BaB2C2 (space group I4/mcm) by PBEsol => formation energy -0.24 eV atom⁻¹
CoNi3S4 (space group P-43m) by PBEsol => formation energy -0.44 eV atom⁻¹
Sc3Al2AgSe8 (space group R3m) by LDA (remark: doubtful: it includes the strain energy of another functional's geometry) => formation energy -1.19 eV atom⁻¹
titanium triselenide (space group Cmcm) by rev-vdW-DF2 (remark: doubtful: it includes the strain energy of another functional's geometry) => formation energy -0.85 eV atom⁻¹
Heusler Co2FeSi by HSE06 => formation energy -0.55 eV atom⁻¹; vs experiment: formation enthalpy -154 kJ/mol (powder, 298 K, high-temperature direct synthesis calorimetry)
Ti4RuPd (space group P4/mmm) by r²SCAN+SOC => formation energy -0.52 eV atom⁻¹
Li2CdSnSe2Te2 (space group C2) by SevenNet-0 (machine-learned potential) => formation energy -0.70 eV atom⁻¹
InGaPSb (space group R3m) by r²SCAN => formation energy -0.24 eV atom⁻¹
CuGeAsTe (space group R3m) by r²SCAN => formation energy -0.06 eV atom⁻¹
RbK2I3 (space group P-3m1) by optB88-vdW => formation energy -1.84 eV atom⁻¹
MnCo2Sn3 (space group Cmmm) by r²SCAN => formation energy -0.02 eV atom⁻¹
ordered Ta1.5Nb0.5Ni (space group Amm2) by r²SCAN => formation energy -0.09 eV atom⁻¹
Ba2TiSnO6 (space group Fm-3m) by RPA@r²SCAN => formation energy -2.95 eV atom⁻¹
YRhTe (space group F-43m) by TM => formation energy -1.11 eV atom⁻¹
Tl4AsBi3 (space group P-43m) by PBEsol => formation energy 0.23 eV atom⁻¹
K3RbAg2Bi2 (space group Pm) by WC (remark: doubtful: it includes the strain energy of another functional's geometry) => formation energy -0.30 eV atom⁻¹
TaMoRuPt (space group Ama2) by HSE06 => formation energy -0.22 eV atom⁻¹
NbTi3Si4 (space group Pm) by r²SCAN => formation energy -0.77 eV atom⁻¹
Ti2CuAl (space group Amm2) by PBEsol => formation energy -0.20 eV atom⁻¹
NaMgBO3 (space group P-1) by RPA@r²SCAN => formation energy -2.66 eV atom⁻¹
Bi3SbGe2O10 (space group P1) by r²SCAN => formation energy -1.52 eV atom⁻¹
CdTa2O6 (space group Imm2) by r²SCAN+rVV10 => formation energy -2.74 eV atom⁻¹
Li2RaPbSe4 (space group I-42m) by HSE06 => formation energy -1.17 eV atom⁻¹
As2Te5 (space group Fdd2) by rev-vdW-DF2 (remark: doubtful: it includes the strain energy of another functional's geometry) => formation energy 0.17 eV atom⁻¹